DFT results

orthorhombic ordered ZrTe0.25Se0.75 (space group Pmm2) by r²SCAN => calculated energy band gap 0.00 eV
monoclinic tantalum vanadium oxide (Ta2VO6) (space group Cm) by BEEF-vdW => calculated energy band gap 0.00 eV
tetragonal ordered Rb0.5Li0.5Br (space group P4/nmm), (100) slab, 10.0 Å film by GGA-PBEsol => calculated energy band gap 4.33 eV
tetragonal calcium molybdenum oxide (space group I41/amd), (110) slab, 7.8 Å film by GGA-PBEsol => calculated energy band gap 3.67 eV [experiment: bulk CaMoO4 (I41/a): band gap = 4.76 eV (single crystal, optical absorption edge)]
CuInSn2 (space group P4/mmm), (110) surface, 9.1 Å film by HSEsol => calculated energy band gap 0.00 eV
Y5ZrSb6 (space group C2/m), (010) surface, 12.8 Å film by r2SCAN+SOC => calculated energy band gap 0.00 eV
tetragonal Ba-Sr compound Ba3Sr4 (space group I4/mmm) by r²SCAN => calculated energy band gap 0.00 eV
Pt2Cu (space group Pnma), (100) surface, 7.6 Å film by HSE => calculated energy band gap 0.00 eV
rhombohedral Fr2HCl (space group R-3m) by HSE => calculated energy band gap 3.67 eV
monoclinic Sr-Rh-Au compound Sr8RhAu2 (space group C2/m), (110) slab, 7.6 Å film by BEEF-vdW => calculated energy band gap 0.00 eV
monoclinic ordered In0.25Ga0.75Se0.75S0.25 (space group Pm), 2D sheet, 1 layer by TASK => calculated energy band gap 3.00 eV
rhombohedral ordered Zr0.25Ti0.75Se2 (space group R-3m), 2D sheet, 2 layers by HSE06+D3(BJ) (remark: doubtful) => calculated energy band gap 0.20 eV
monoclinic Tl3SeF (space group P21/m), (010) slab, 8.5 Å film by r²SCAN => calculated energy band gap 1.98 eV
tetragonal lead cadmium tin telluride (Pb2CdSnTe4) (space group P4mm), (110) slab, 12.6 Å film by DFT-LDA => calculated energy band gap 0.00 eV
Mn3Ga4 (space group R-3m), (0001) surface, 13.0 Å film by HISS => calculated energy band gap 0.00 eV
tetragonal lanthanum ruthenium palladium silicide (LaRuPdSi2) (space group I-4m2), (100) slab, 8.2 Å film by HSE => calculated energy band gap 0.00 eV
Hf3Pd2NiGaAl2, (010) thin film, about 12 Å thick ({10-10} on the underlying hexagonal axes), with Au for the outermost Pd by GGA-PBEsol => calculated energy band gap 0.00 eV
tetragonal barium platinum boride (BaPt4B4) (space group I4/m) by r²SCAN => calculated energy band gap 0.00 eV
TiPt5P (space group P4/mmm) by GGA-PBEsol => calculated energy band gap 0.00 eV
Sc-Pd-Ag compound ScPd5Ag2, (100) thin film, about 8 Å thick ({110} on the underlying tetragonal axes), with Zn for the outermost Ag by HSE => calculated energy band gap 0.00 eV
monoclinic lead tin sulfide (PbSnS2) (space group P21/c), 2D sheet, 2 layers by GW (G₀W₀@r2SCAN) => calculated energy band gap 2.01 eV [experiment: bulk PbSnS2 (Pnma): optical gap = 1.05 eV]
trigonal yttrium scandium gallium oxide (YSc5Ga6O18) (space group P3) by SCAN => calculated energy band gap 3.75 eV
orthorhombic ordered Hg0.5Zn0.5S0.5Se0.5 (space group P2221), (110) slab, 8.1 Å film by GLLB-SC => calculated energy band gap 2.37 eV
rhombohedral Ag-Cu-Al compound AgCu3Al3 (space group R3m) by r²SCAN => calculated energy band gap 0.00 eV
rhombohedral titanium silver telluride (Ti3AgTe6) (space group R-3), (10-10) slab, 7.6 Å film by r²SCAN => calculated energy band gap 0.00 eV
tetragonal Sr-Ga compound SrGa6 (space group P4/nbm), (101) slab, 9.5 Å film by HISS => calculated energy band gap 0.00 eV
rhombohedral Ni-Cu-Ga compound NiCu8Ga6 (space group R-3), (0001) slab, 9.9 Å film by HSE => calculated energy band gap 0.00 eV
rhombohedral Ru-Ir-Cu-Al compound Ru2Ir2CuAl3 (space group R-3m) by HSE => calculated energy band gap 0.00 eV
MoW2Mn6Si3 (space group C2/m) by HSEsol => calculated energy band gap 0.00 eV
monoclinic ordered In0.25Al0.5Ga0.25P0.75As0.25 (space group Pm) by evGW0@PBEsol => calculated energy band gap 2.09 eV
Ru3CoAl4, (100) film, about 8 Å thick ({110} on the underlying cubic axes), with Ni for the outermost Al by HSE => calculated energy band gap 0.00 eV
monoclinic Si2S3O (space group C2) by HSE => calculated energy band gap 4.55 eV